Volume: calculated and measured

### rhombohedral Al4C3 (R-3m)
| source | value | notes |
|---|---|---|
| PBE0 | 11.41 Å³/atom | calculated |
| BLYP | 11.88 Å³/atom | calculated |
| GGA-PBEsol | 11.48 Å³/atom | calculated |
| GGA-PBE | 11.65 Å³/atom | calculated |
| LDA | 11.2 Å³/atom | calculated |
| r²SCAN | 11.45 Å³/atom | calculated |
| HSE | 11.42 Å³/atom | calculated |
| r2SCAN+rVV10 | 11.42 Å³/atom | calculated |
| lab | 11.42 Å³/atom | diffraction |

### Cu5Sn2S7 (C2)
| source | value | notes |
|---|---|---|
| GGA-PBE | 20.1 Å³/atom | calculated |
| GGA-PBEsol | 19.2 Å³/atom | calculated |
| r²SCAN | 19.52 Å³/atom | calculated |
| CHGNet 0.3.0 (machine-learned potential) | 19.94 Å³/atom | calculated |
| WC | 19.4 Å³/atom | calculated |
| lab | 19.59 Å³/atom | 293 K, diffraction |

### Gd2ReO5 (P4/n)
| source | value | notes |
|---|---|---|
| r²SCAN | 13.13 Å³/atom | calculated |
| lab | 13.13 Å³/atom | diffraction |

### Na2TeO3 (P21/c)
| source | value | notes |
|---|---|---|
| HSE | 14.67 Å³/atom | calculated |
| r²SCAN | 14.39 Å³/atom | calculated |
| rev-vdW-DF2 | 14.45 Å³/atom | calculated |
| r2SCAN+rVV10 | 14.04 Å³/atom | calculated |
| lab | 14.67 Å³/atom | diffraction |

### Na14Al4O13 (P21/c)
| source | value | notes |
|---|---|---|
| r²SCAN | 13.32 Å³/atom | calculated |
| lab | 13.51 Å³/atom | diffraction |

### EuIr2Si2 (I4/mmm)
| source | value | notes |
|---|---|---|
| r²SCAN | 17.09 Å³/atom | calculated |
| HSE | 17.22 Å³/atom | calculated |
| PBE0 | 17.25 Å³/atom | calculated |
| r2SCAN+D3 | 16.81 Å³/atom | calculated |
| GGA-PBEsol | 16.67 Å³/atom | calculated |
| RPBE | 17.6 Å³/atom | calculated |
| GGA-PBE | 17.25 Å³/atom | calculated |
| LDA | 16.32 Å³/atom | calculated |
| lab | 16.78 Å³/atom | diffraction |

### Rb2Bi2(SeO3)3F2 (Cm)
| source | value | notes |
|---|---|---|
| r²SCAN | 16.86 Å³/atom | calculated |
| r2SCAN+rVV10 | 16.41 Å³/atom | calculated |
| lab | 16.72 Å³/atom | 293 K, diffraction |

### NaFe(TeO3)2 (Pbca)
| source | value | notes |
|---|---|---|
| r2SCAN+U | 13.89 Å³/atom | calculated |
| lab | 13.78 Å³/atom | 293 K, diffraction |

### orthorhombic AgInS2
| source | value | notes |
|---|---|---|
| PET-OMat-S (machine-learned potential) | 25.26 Å³/atom | calculated |
| r2SCAN+D4 | 24.35 Å³/atom | calculated |
| HSE | 24.83 Å³/atom | calculated |
| GGA-PBEsol | 23.86 Å³/atom | calculated |
| PET-MAD-S 1.6 (machine-learned potential) | 24.65 Å³/atom | calculated |
| MACE-MPA-0 (machine-learned potential) | 25.45 Å³/atom | calculated |
| r²SCAN | 24.65 Å³/atom | calculated |
| GGA-PBE | 25.28 Å³/atom | calculated |
| lab | 24.22 Å³/atom | diffraction |

### Nd2(SO4)3 (C2/c)
| source | value | notes |
|---|---|---|
| HSE | 14.2 Å³/atom | calculated |
| r²SCAN | 14.09 Å³/atom | calculated |
| lab | 13.85 Å³/atom | diffraction |

### CaCu3Pt4O12 (Im-3)
| source | value | notes |
|---|---|---|
| GGA-PBE | 10.97 Å³/atom | calculated |
| r2SCAN+U | 10.57 Å³/atom | calculated |
| r²SCAN | 10.56 Å³/atom | calculated |
| MACE-MPA-0 (machine-learned potential) | 11.04 Å³/atom | calculated |
| PET-OMat-S (machine-learned potential) | 10.96 Å³/atom | calculated |
| lab | 10.50 Å³/atom | diffraction |

### calcite CaCO3
| source | value | notes |
|---|---|---|
| SCAN | 12.14 Å³/atom | calculated |
| r²SCAN | 12.26 Å³/atom | calculated |
| r2SCANh | 12.21 Å³/atom | calculated |
| GGA-PBE | 12.67 Å³/atom | calculated |
| SevenNet-0+D3(BJ) (machine-learned potential) | 12.37 Å³/atom | calculated |
| HSE | 12.4 Å³/atom | calculated |
| PBE0 | 12.38 Å³/atom | calculated |
| GGA-PBEsol | 12.2 Å³/atom | calculated |
| lab | 12.27 Å³/atom | diffraction |
| lab | 12.20 Å³/atom | diffraction |

### K2EuGeSe5 (P21/c)
| source | value | notes |
|---|---|---|
| optB86b-vdW | 28.48 Å³/atom | calculated |
| HSEsol | 28.45 Å³/atom | calculated |
| LDA | 26.57 Å³/atom | calculated |
| r2SCAN+D4 | 28.71 Å³/atom | calculated |
| HSE | 29.99 Å³/atom | calculated |
| GGA-PBEsol | 27.98 Å³/atom | calculated |
| r2SCAN0 | 29.44 Å³/atom | calculated |
| r²SCAN | 29.21 Å³/atom | calculated |
| lab | 29.22 Å³/atom | 167 K, diffraction |

### SmBi2O4Cl (P4/mmm)
| source | value | notes |
|---|---|---|
| PET-OMat-S (machine-learned potential) | 17.71 Å³/atom | calculated |
| HSE | 17.11 Å³/atom | calculated |
| r2SCAN+rVV10 | 16.93 Å³/atom | calculated |
| GGA-PBEsol | 16.7 Å³/atom | calculated |
| SOGGA | 16.49 Å³/atom | calculated |
| GGA-PBE | 17.74 Å³/atom | calculated |
| r²SCAN | 17.19 Å³/atom | calculated |
| SevenNet-l3i5 (machine-learned potential) | 17.71 Å³/atom | calculated |
| lab | 16.90 Å³/atom | diffraction |

### BiOF (P4/nmm)
| source | value | notes |
|---|---|---|
| r²SCAN | 13.33 Å³/atom | calculated |
| GGA-PBE | 13.78 Å³/atom | calculated |
| lab | 14.66 Å³/atom | diffraction |
| lab | 14.57 Å³/atom | diffraction |

### VSO5 (Pnma)
| source | value | notes |
|---|---|---|
| GGA-PBE | 13.34 Å³/atom | calculated |
| SevenNet-l3i5 (machine-learned potential) | 13.57 Å³/atom | calculated |
| lab | 11.72 Å³/atom | diffraction |
| lab | 11.70 Å³/atom | 292 K, diffraction |